Computed values

Compound, Symmetry, Case, Method, Remark, Calculated lowest direct bandgap [eV], observed
Zn4Se3Te, Cm, -, HSEsol, -, 1.980, -
BiScSe2Te, -, sheet, DFT-PBE, -, 1.635, -
4H-silicon carbide, -, +2.4% biaxial (0001) strain at constant perpendicular cell length, DFT-PBEsol, -, 3.171, "unstrained SiC (3C, F-43m): smallest direct gap 5.8 eV (X5v-X1c critical point transition, assigned with band calculation, reflectivity)"
ordered BaZr₀.₅Ti₀.₅O₃, "Pmm2, No. 25", -, DFT (LDA), -, 2.630, -
ordered CdSe₀.₂Te₀.₈, "I4̄, No. 82", -, HSE06@PBE, -, 1.380, "CdSe0.2Te0.8 (alloy, F-43m): band gap 1.43 eV (photoluminescence)"
ordered ThNBr₀.₅Cl₀.₅, "P2₁/m, No. 11", +3% (001) biaxial strain, DFT-PBEsol, -, 2.632, -
cubic ScPb2TaO6, Fm-3m, -, DFT-r2SCAN, -, 3.071, -
Mg2LaNbO6, Fm-3m, -, HSE06@PBE, "doubtful: the step to a band edge, which was taken from another method's bands, may not hold here", 1.628, -